First-principles data

Ta5TiC6 in No. 12 / DFT (r2SCAN) / bulk modulus K 327 GPa
SiC in No. 148 / HSE06, on the structure from r2SCAN, of the electrons alone, at long wavelengths / HSE06-calculated refractive-index anisotropy Δn 0.007 / index of refraction calculated with HSE06 2.218; vs measured: SiC (phase not stated): size of the birefringence 0.043 (single crystal, at 589 nm), refractive index 2.65 (powder)
WMo2Se2S4 in Cmcm / HSE06+D3 / cell volume per atom 17.4 Å³ per atom
SnPbSbO6 in No. 149 / DFT (r2SCAN) / density 7.37 g/cc / energy above the convex hull of competing phases 79 meV per atom / E_coh 4.33 eV/atom / total DOS at the Fermi energy 0.25 per eV per atom
SiS in No. 36, temperature: 300 / Boltzmann equation in r2SCAN+D4 / average lattice thermal conductivity at room temperature (r2SCAN+rVV10) 10.2 W/m-K / lattice contribution to the thermal conductivity along the least conducting axis at room temperature, calculated by solving the BTE with the r²SCAN functional 0.90 W/m-K / r2SCAN Boltzmann-transport lattice thermal conductivity anisotropy (highest/lowest direction) at room temperature 18.20 / mean ratio of phonon line width to phonon frequency at room temperature (DFT-BTE, r2SCAN) 2.77 % / wave-like tunneling fraction of the lattice thermal conductivity at room temperature from the Boltzmann transport equation with r2SCAN 1.19 %
low quartz (SiO2) / MPB, on r2SCAN with the gap of HSE06 / min. wavelength for anomalous dispersion (negative β2) in a waveguide 713 nm
Cd2Zn3InGa4As5S5 in Pmm2 / DFT (r2SCAN) / bulk modulus K 68 GPa
MnSnN2 in Pna21 / hybrid DFT (HSE06) / cell volume per atom 14.1 Å³ per atom
As2S3 in No. 206 / r2SCAN+rVV10 / computed band gap Eg 1.87 eV; vs measured: As2S3 (monoclinic alpha (orpiment), P21/c): band gap 2.7 eV (optical absorption)
IrRu3Sn6LaTe6 in No. 148 / DFT-PBEsol / cell volume per atom 24.0 Å³ per atom
YO2F in No. 113 / r2SCAN+rVV10 / density 5.12 g/cc / E_coh 5.53 eV/atom
ZnCuCo8Ta9Ge8 in No. 157, temperature: 300 / Boltzmann equation in PET-MAD, on a structure that the potential relaxed and DFT didn't / mean lattice thermal conductivity κL at room temperature (BTE, machine learning potential) 14.55 W/m-K / κL along the highest-κL direction (BTE, MLIP, 300 K) 14.66 W/m-K / lowest principal lattice thermal conductivity (LTC) at room temperature from a phonon BTE calculation with a machine learning potential (MLP) 14.31 W/m-K / ratio of κL along the most conductive direction to that along the least conductive at room temperature (Boltzmann transport, ML interatomic potential) 1.02 / mean lattice contribution to the thermal conductivity at room temperature with all elements monoisotopic (Boltzmann equation, machine-learnt potential) 14.66 W/m-K / average phonon linewidth-to-frequency ratio at room temperature from the Boltzmann transport equation with a machine-learned interatomic potential 0.53 %
NaBa2SiO4F in I4/mcm / DFT (r2SCAN) / enthalpy of formation -3.07 eV/atom
Sn2CuIr2ZrHfLi in No. 160 / hybrid DFT (HSE06) / computed Eg^dir 1.03 eV
V2O5 in Ama2, (111) surface / DFT (r2SCAN) / E_surf 0.24 J m⁻²
CuBa2NSe in No. 123 / hybrid DFT (HSE06) / computed band gap Eg 0.47 eV
Bi3Zn8Sb13 in No. 1, temperature: 600, bands: hse06, carriers: electrons, doping: 19 / strained cells' stresses (r2SCAN+rVV10) / longitudinal elastic modulus (AMSET input) 75 GPa
Y4Rh3PtSbTe3 in R3m, temperature: 600, bands: hse06, carriers: holes, doping: 19 / AMSET without the carriers' screening of phonons (r2SCAN's bands fitted to HSE06's, with spin-orbit coupling) / AMSET-calculated hole mobility μh at 600 K 305 cm² V⁻¹ s⁻¹ / AMSET hole mobility along the second-best axis at 600 K 332 cm² V⁻¹ s⁻¹ / POP share of the total hole scattering rate at 600 K (pure crystal) 95 % / 1/τ_POP (holes, pure crystal, 600 K) 22.2 per ps / hole drift mobility μ computed using AMSET at a carrier density of 10¹⁹ cm⁻³ and 600 K 212 cm² V⁻¹ s⁻¹ / σ (p = 10¹⁹ cm⁻³, 600 K, AMSET) 340 S/cm
Ca11Bi2O11 in I4/mmm / DFT (r2SCAN) / lowest plasma energy ħω_p over all polarisations 0.00 eV / principal plasma energy ratio ħω_p,mid/ħω_p,max 1 / solar absorption efficiency of a flat surface 50 % / T_vis (daylight, 10 nm thick film) 84 % / LSPR quality factor −ε′/ε″ (λ = 633 nm) 0.10 / optical reflectivity at a wavelength of 633 nm 53 %
Ga3GeSbSiSe3 in P21 / r2SCANh / computed band gap Eg 1.91 eV
Be4PdMg in No. 216 / DFT (r2SCAN) / density 4.48 g/cc / energy above the convex hull of competing phases -17 meV per atom / E_coh 3.83 eV/atom / total DOS at the Fermi energy 0.11 per eV per atom
CsCl-type PtSc / DFT-PBEsol / bulk modulus K 152 GPa
PbCsSb in No. 186, temperature: 600, bands: hse06, carriers: holes, doping: 19 / AMSET without the carriers' screening of phonons (r2SCAN's bands fitted to HSE06's, with spin-orbit coupling) / Seebeck coefficient calculated with AMSET at 600 K and a hole concentration of 10¹⁹ cm⁻³ 228 uV/K
AlMoO3 in P-6m2 / r2SCAN+U / computed Eg^dir 3.95 eV / computed SOC-corrected band gap 3.72 eV
Mg2SnN in Pbcm / DFT (r2SCAN) / net magnetic moment μ 0.00 Bohr magnetons per atom
InAs in No. 55, temperature: 300, grain: 50 / r2SCAN+rVV10 / largest eigenvalue of κ_lat (r2SCAN, phonon BTE, T = 300 K) 12.33 W/m-K / κL (avg., isotopically pure, 300 K, r2SCAN-BTE) 9.62 W/m-K / τ_4ph⁻¹/τ_tot⁻¹ for heat-carrying modes (r2SCAN-BTE, T = 300 K) 18.7 % / phonon mean free path at 50% cumulative lattice thermal conductivity at room temperature (BTE, r2SCAN) 148.1 nm / lattice thermal conductivity κa at room temperature from r2SCAN BTE calculations 7.26 W/m-K / κph(300 K) parallel to b from the Peierls–Boltzmann equation at the r²SCAN level 9.25 W/m-K; vs measured: InAs (zincblende, F-43m): thermal conductivity 26 W/(m K) (298 K)
NbNOF6(1 1 2) surface in No. 2 / r2SCAN+rVV10 / valence band maximum below the vacuum level 10.07 eV
WSrON2 in No. 38 / HSE06 with spin-orbit coupling / Rashba-like share of the spin pattern at the top of the valence band (HSE06 hybrid functional) 0.00 %
KGaSb4 in Pnma / hybrid DFT (HSE06) / net magnetic moment μ 0.00 Bohr magnetons per atom
ThBe2B2O7 in No. 31 / r2SCAN+rVV10 / enthalpy of formation -3.15 eV/atom
IrGaSe3 in No. 12 / r2SCAN+rVV10 / computed band gap Eg 0.54 eV
MoYN2 in No. 62 / r2SCAN, from the Fermi surface / mean plasma energy ħω_p 1.92 eV